First-principles data

compound, space group, case, functional, remark, result, expt.
ordered HfSnSe0.5S0.5, P4mm, -, DFT (LDA), -, lowest optical phonon at the zone centre (negative if imaginary) 67.37 cm⁻¹, -
Y2SiSe, R-3m, -, r²SCAN+D3(BJ)-ATM, -, formation energy -1.55 eV/atom, -
La2Pd2Si, Immm, -, PET-OMAD-S (machine-learned potential), -, formation energy -0.92 eV/atom, -
BeMgGeTe4, I-4, -, DFT-HSE06, -, formation energy -0.43 eV/atom, -
Sr2AuSb, P4/mmm, -, DFT-PBEsol, -, lowest optical phonon at the zone centre (negative if imaginary) 32.58 cm⁻¹, -
YInS3, Pnma, -, DFT-r2SCAN, -, mean electronic relative permittivity 7.232; long-wavelength refractive index (mean over directions) 2.689, -
HfWNb2C4, Pmmm, -, DFT-r2SCAN, -, volume 11.3 Å³/atom, -
AlSnTe3, P-31m, -, rVV10, -, calculated smallest direct gap 0.420 eV, -
RuPtP, F-43m, -, DFT-r2SCAN, -, volume 14.4 Å³/atom, -
Ag2SI4, I4/m, -, r²SCAN+D3(BJ)-ATM, -, calculated band gap 1.56 eV, -
NbRh, P21/m, -, DFT-HSE06, -, density of states within about 0.2 eV of the Fermi level 0.545 states/eV per atom; mean Fermi velocity 5.847 10⁵ m/s, -
MgCd4SSe4, R3m, on the lattice of MgZn4SSe4, DFT-HSE06, -, calculated band gap 2.18 eV, -
Heusler Co2MnGa, Fm-3m, +0.8% uniaxial strain along [110], DFT-PBEsol, -, magnetic moment 1.02 μB/atom, "unstrained Co2MnGa (L21 full Heusler, Fm-3m): saturation moment per atom = 1 μB (single crystal, SQUID magnetometry)"
MoPt2-type VPt2, -, -, PBEsol+DMFT, -, calculated band gap 0.00 eV, -
KVCl3, P63/mmc, -, MACE-MPA-0 (machine-learned potential), not the ground state; without LO-TO splitting, highest zone-center phonon 262 cm-1, -
TaW6, R-3m, -, DFT-PBEsol, without LO-TO splitting, highest zone-center phonon 202 cm-1, -
NiCuTe, F-43m, -2% (001) biaxial strain, DFT-PBEsol, -, "density of states within about 0.2 eV of the Fermi level 0.497 states/eV per atom; mean Fermi velocity 5.996 10⁵ m/s; energy relative to the unstrained cell 3.992 meV/atom; mean in-plane stress, positive in tension -1.645 GPa", -
Hf3TaN3, R3m, -, DFT-PBEsol, -, volume 12.7 Å³/atom, -
ordered Ge0.875Si0.125, Cm, sheared by +4.5% between the [100] and [010] axes, Tersoff (force field), -, lowest optical phonon at the zone centre (negative if imaginary) 109.5 cm⁻¹, -
Sc2HfIr2, P-3m1, +1.5% uniaxial strain along [11-20], PET-MAD-S 1.6 (machine-learned potential), without LO-TO splitting, highest zone-center phonon 250 cm-1, -
Mo2PtNi, I4/mmm, -, PET-OMat-S (machine-learned potential), -, lowest optical phonon at the zone centre (negative if imaginary) 125.8 cm⁻¹, -
RbNa2P, Fm-3m, -, DFT-r2SCAN, -, density 2.745 g/cm³; mean distance to the nearest neighbour 3.172 Å; lattice constant a 7.325 Å; mean distance from the Na site to its 8 nearest neighbours 3.172 Å, -
MgCa4O5, I4/m, -, DFT-r2SCAN, -, formation energy -3.10 eV/atom, -
YInCu2O4, R-3m, 2:2 superlattice, SG4, -, volume 14.4 Å³/atom, -
La4GaPS2, P2/m, -, rev-vdW-DF2, doubtful: it includes the strain energy of another functional's geometry, formation energy -1.67 eV/atom, -
Cs2PdBr3Cl, Amm2, -, DFT-HSE06, -, calculated band gap 2.97 eV, -
ordered Mg0.5Cd0.5Cu, I4/mmm, at the lattice parameters of MgAgCu2, DFT-r2SCAN, -, "resistivity times mean free path, ρλ (in the basal plane) 8.954 10⁻¹⁶ Ω m²; resistivity times mean free path, ρλ (along c) 8.127 10⁻¹⁶ Ω m²", -
RbK4CuSb2, R-3m, -, vdW-DF3-opt1, -, electron effective mass 0.19 m_e, -
Li2MgGeTe4, I-4, -, DFT-HSE06, -, calculated smallest direct gap 2.144 eV, -
CuAg2C3N3Se3, Cm, -, BLYP+U+D3(BJ), -, mean electronic relative permittivity 3.900; long-wavelength refractive index (mean over directions) 1.975, -
Ta2Ti3Ir, R-3m, -, DFT-HSE06, -, volume 16.6 Å³/atom, -
Hf2Zr2CN3, P-3m1, -, DFT-PBEsol, -, lowest optical phonon at the zone centre (negative if imaginary) 99.93 cm⁻¹; resistivity from phonons at 300 K (in the basal plane) 29.58 μΩ cm; resistivity from phonons at 300 K (along c) 11.25 μΩ cm; electron-phonon coupling constant λ 0.391; electrons' mean free path at 300 K 8.095 nm, -